InGaZnO4 (R3m), +2% biaxial strain in the (0001) plane
functional: HSEsol
theoretical smallest direct gap: 2.850 eV
measured: unstrained InGaZnO4 (R-3m): band gap 3.27 eV (powder, optical gap)

ordered Ta0.8Nb0.2C (R-3m, no. 166), +2% biaxial strain in the (0001) plane
functional: DFT-LDA
lattice constant a: 3.192 Å
lattice constant c: 37.76 Å
density: 13.11 g/cm³
mean distance to the nearest neighbour: 2.228 Å
shortest distance from C to its first shell of neighbours: 2.221 Å
longest distance from C to its first shell of neighbours: 2.240 Å

ordered Hf0.4Zr0.2Ti0.4N (Imm2, no. 44)
functional: PET-OMAD-S (machine-learned potential)
shear modulus (Hill average): 141.7 GPa
Young's modulus (Hill average): 357.1 GPa
Poisson's ratio (Hill average): 0.260
longitudinal speed of sound in a polycrystal: 6.765 km/s
transverse speed of sound in a polycrystal: 3.854 km/s
elastic Debye temperature: 579.0 K

SnWTe4 (P-6m2, no. 187)
functional: r2SCAN+rVV10
density of states within about 0.2 eV of the Fermi level: 0.346 states/eV per atom